Computed values

Crystal; Symmetry; Method; Result; experiment
Zr3NiO; Cmcm; PBEsol, fully quasi-harmonic; mean linear thermal expansion coefficient at room temperature (full QHA, PBEsol) 8.4 10⁻⁶/K; -
PtYSb; P63mc, No. 186; PBEsol; "mean linear thermal expansion coefficient at room temperature (full QHA, PBEsol) 11.8 10⁻⁶/K; fraction of the positive expansion contribution compensated by NTE modes (mode Grüneisen parameter γi < 0) at room temperature, calculated with PBEsol 0.0 %"; -
LaCN2F; Cmcm, No. 63; PBEsol, fully quasi-harmonic; mean linear thermal expansion coefficient at room temperature (full QHA, PBEsol) 17.2 10⁻⁶/K; -
Hg2Au4MgPr2; R-3m, No. 166; PBEsol; "mean linear thermal expansion coefficient at room temperature (full QHA, PBEsol) 17.3 10⁻⁶/K; degree of compensation of positive thermal expansion by NTE modes at room temperature, calculated with PBEsol 0.0 %"; -
InYb2Ge2; P4/mbm, No. 127; PBEsol; "mean linear thermal expansion coefficient at room temperature (full QHA, PBEsol) 20.1 10⁻⁶/K; degree of compensation of positive thermal expansion by NTE modes at room temperature, calculated with PBEsol 0.0 %; 0 K bulk modulus × (average linear CTE at room temperature)² from PBEsol 20.0 J/(m³ K²)"; -
SmKO2; R-3m, No. 166; PBEsol, fully quasi-harmonic; mean linear thermal expansion coefficient at room temperature (full QHA, PBEsol) 15.3 10⁻⁶/K; -
Zr3C2; R-3c, No. 167; PBEsol; "mean linear thermal expansion coefficient at room temperature (full QHA, PBEsol) 5.8 10⁻⁶/K; degree of compensation of positive thermal expansion by NTE modes at room temperature, calculated with PBEsol 0.0 %"; -
CoScC2; Amm2, No. 38; PBEsol; "mean linear thermal expansion coefficient at room temperature (full QHA, PBEsol) 7.7 10⁻⁶/K; fraction of the positive expansion contribution compensated by NTE modes (mode Grüneisen parameter γi < 0) at room temperature, calculated with PBEsol 7 %"; -
Nb5Ga13; Cmmm; PBEsol; "mean linear thermal expansion coefficient at room temperature (full QHA, PBEsol) 11.3 10⁻⁶/K; degree of compensation of positive thermal expansion by NTE modes at room temperature, calculated with PBEsol 0.0 %; 0 K bulk modulus × (average linear CTE at room temperature)² from PBEsol 15.4 J/(m³ K²)"; -
half-Heusler RuZrSb; -; PBEsol, fully quasi-harmonic; mean linear thermal expansion coefficient at room temperature (full QHA, PBEsol) 8.3 10⁻⁶/K; -
V12P7; P-6, No. 174; PBEsol; "mean linear thermal expansion coefficient at room temperature (full QHA, PBEsol) 7.6 10⁻⁶/K; degree of compensation of positive thermal expansion by NTE modes at room temperature, calculated with PBEsol 0.0 %"; -
Pb3CdZr5; P63/mcm, No. 193; PBEsol; "mean linear thermal expansion coefficient at room temperature (full QHA, PBEsol) 10.9 10⁻⁶/K; degree of compensation of positive thermal expansion by NTE modes at room temperature, calculated with PBEsol 0.0 %"; -
Bi2TbLi3; P-3m1, No. 164; PBEsol; "mean linear thermal expansion coefficient at room temperature (full QHA, PBEsol) 23.9 10⁻⁶/K; adiabatic dT/dP at room temperature (DFT-PBEsol) 11.1 K/GPa"; -
TiLa3Sb5; P63/mcm, No. 193; PBEsol; "mean linear thermal expansion coefficient at room temperature (full QHA, PBEsol) 14.1 10⁻⁶/K; degree of compensation of positive thermal expansion by NTE modes at room temperature, calculated with PBEsol 0.0 %; PBEsol-calculated average linear TEC mismatch with a 8 × 10⁻⁶ K⁻¹ target in the range 300–1000 K 5.4 10⁻⁶/K"; -
Tc2TaPa; Fm-3m, No. 225; PBEsol, fully quasi-harmonic; mean linear thermal expansion coefficient at room temperature (full QHA, PBEsol) 6.1 10⁻⁶/K; -
AlZn7; Fm-3m, No. 225; PBEsol, fully quasi-harmonic; mean linear thermal expansion coefficient at room temperature (full QHA, PBEsol) 32.5 10⁻⁶/K; -
Cu3RhYb2; R-3m, No. 166; PBEsol, fully quasi-harmonic; mean linear thermal expansion coefficient at room temperature (full QHA, PBEsol) 15.3 10⁻⁶/K; -
Au2YSi2; I4/mmm, No. 139; PBEsol, fully quasi-harmonic; mean linear thermal expansion coefficient at room temperature (full QHA, PBEsol) 14.4 10⁻⁶/K; -
Ni2LaP2; I4/mmm, No. 139; PBEsol; "mean linear thermal expansion coefficient at room temperature (full QHA, PBEsol) 17.3 10⁻⁶/K; degree of compensation of positive thermal expansion by NTE modes at room temperature, calculated with PBEsol 0.0 %"; -
Zn9Mo; P-3m1, No. 164; PBEsol; "mean linear thermal expansion coefficient at room temperature (full QHA, PBEsol) 20.0 10⁻⁶/K; degree of compensation of positive thermal expansion by NTE modes at room temperature, calculated with PBEsol 0.0 %; mismatch in average coefficient of linear thermal expansion (CLTE) at room temperature against a reference of 21 × 10⁻⁶/K (PBEsol) 3.2 10⁻⁶/K"; -
Ti3ReB6; Amm2; PBEsol, fully quasi-harmonic; mean linear thermal expansion coefficient at room temperature (full QHA, PBEsol) 5.9 10⁻⁶/K; -
MoAlB MAB phase; Cmcm; PBEsol; "mean linear thermal expansion coefficient at room temperature (full QHA, PBEsol) 7.3 10⁻⁶/K; degree of compensation of positive thermal expansion by NTE modes at room temperature, calculated with PBEsol 0.0 %"; linear thermal expansion coefficient 9.5 10⁻⁶/K (polycrystal, 298 to 1573 K, push-rod dilatometry)
Zr2CS MAX phase; -; PBEsol, fully quasi-harmonic; mean linear thermal expansion coefficient at room temperature (full QHA, PBEsol) 6.5 10⁻⁶/K; linear thermal expansion coefficient 8.8 10⁻⁶/K (211 MAX phase, polycrystal, dilatometry)
AgLi; Pnma, No. 62; PBEsol, fully quasi-harmonic; mean linear thermal expansion coefficient at room temperature (full QHA, PBEsol) 27.9 10⁻⁶/K; -